Simulation summary

At the rev-vdW-DF2 level, a vanadium-for-W substitution in ordered W0.5Mo0.5Se0.5Te1.5 (space group P3m1) (1-in-4 replacement) shows a ΔE_sub of -0.51 eV. According to PBE+D3(BJ), Sb substituting for Te (site 3 of 4) in MoSTe (space group P3m1) (1 in 12) has a ΔE_sub of 0.99 eV. At the DFT-PBEsol level, lanthanum yttrium oxide (11-20) (space group P3m1) (7.6 Å thick) shows an E_vac − E_CBM of 1.33 eV. At the DFT-r2SCAN level, neutral V_N (next to 2 Hf, 1 Ti and 3 Zr) in ordered Hf0.4Zr0.4Ti0.2N (space group C2/m) (30-atom supercell) shows a mean radial shift ⟨Δr⟩ of the defect's first neighbours (negative if inward) of 0.049 Å and a maximum host-atom displacement of 0.080 Å. According to PBE0@PBE, the (11-20) surface of NaSnP (space group P63mc) (5.9 Å film) has a calculated minimum direct band gap of 2.170 eV. According to DFT-PBEsol, neutral V_Au in AuSn (space group Cmcm) (32-atom supercell at -1.5% (11-20) epitaxial strain) has a mean radial shift ⟨Δr⟩ of the defect's first neighbours (negative if inward) of -0.127 Å and a maximum host-atom displacement of 0.164 Å. At the DFT-PBE level, fluorite-type strontium chloride (110) (12.2 Å thick) shows an E_vac − E_VBM of 5.96 eV. According to DFT-PBEsol, Li_Mn in manganese telluride (space group P-3m1) (1-in-18 replacement) has an a-axis length of 4.000 Å, a lattice parameter c of 6.222 Å, an average of the 8 shortest interatomic distances from the doping site of 2.880 Å and a relative change in mean atomic volume of 0.384 %. According to PBEsol+D3(BJ), the (11-20) surface of Mg2SSe (space group R3m) (6.2 Å film) has a calculated band gap Eg of 2.77 eV. According to PET-OMAD-S+D3(BJ) (machine-learned potential), ordered Sn0.75Ge0.25S1.75Se0.25 (space group P3m1) has a K0 of 46 GPa. According to DFT-PBEsol, potassium phosphide (0001) (space group P63/mmc) (20.3 Å thick) has an E_vac − E_VBM of 2.11 eV. According to DFT-PBEsol, InAl2BP4 (11-20) (space group P3m1) (9.4 Å thick) has a calculated minimum direct band gap of 0.891 eV. According to DFT-HSE06, the (110) surface of antifluorite Li2S (space group Fm-3m) (10.1 Å film) has a calculated band gap Eg of 4.44 eV. According to SevenNet-l3i5 (machine-learned potential), Ta3VZr4C4N4 (space group P3m1) has an elastic modulus C44 of 60.46 GPa, a max. Γ phonon freq. (computed cell) of 683.8 1/cm and a mixing energy relative to TaZrCN and VZrCN in the P3m1 structure of -0.920 meV/atom. At the DFT-PBEsol level, rocksalt hafnium carbide (001) (4.6 Å thick) shows an electronic density of states near the Fermi level (within about 0.2 eV) of 0.132 states/eV per atom. Measurements on Ni0.5Pt0.5 (alloy, Fm-3m) find a saturation moment per atom of 0.22 μB (average moment per atom). At the DFT-PBE level, L10 NiPt (space group P4/mmm) shows a net magnetization of 0.51 Bohr magnetons per atom. According to DFT-r2SCAN, PdPtCd4MgZn (space group Fmm2) (remark: doubtful: it includes the strain energy of another functional's geometry) has a mixing energy relative to PdPtCd4Zn2 and PdPtCd4Mg2 in the Pmm2 structure of -2.218 meV/atom. According to DFT (LDA), O substituting for N (next to 2 In and 4 Sc) in Sc3InN4 (space group Cmmm) (1 in 16) has an a-axis length of 6.302 Å, a lattice constant b of 8.951 Å, a lattice parameter c of 3.171 Å, an average of the 6 shortest interatomic distances from the doping site of 2.283 Å and a relative change in mean atomic volume of -0.264 %. At the DFT (LDA) level, neutral V_Hf (site 1 of 2) in ordered Hf0.5Ti0.5Si (space group Pmc21) (32-atom supercell, elemental reference states) shows a formation energy E_f of 3.86 eV. At the DFT (LDA) level, Re2B (space group I4/mcm) shows an electronic density of states near the Fermi level (within about 0.2 eV) of 0.426 states/eV per atom. According to PBE+D3(BJ), an atomically thin sheet of ordered In0.5Ga0.5Se (space group P3m1) (1L nanosheet) has an electron band mass of 0.16 m_0. Experimentally, GaSe (phase not stated) has an ionisation energy of 5.4 eV. According to rev-vdW-DF2, an atomically thin sheet of gallium selenide (space group C2/m) (2L) has an E_vac − E_VBM of 5.32 eV. According to revTPSS, a neutral Pb-on-S antisite in galena (PbS) (space group Fm-3m) (54-atom cell) (remark: doubtful: the moment doesn't fit the electron count, so bands are partly filled on this k-mesh) has a net magnetic moment of the simulation cell (spin only) of 1 μB and a maximum local spin moment of 0.327 μB. Measurements on BN (cubic, F-43m) find an electron affinity of -0.3 eV. At the r2SCAN+rVV10 level, an atomically thin sheet of boron nitride (space group P-6m2) (2L) (remark: doubtful) shows an E_vac − E_CBM of 1.02 eV.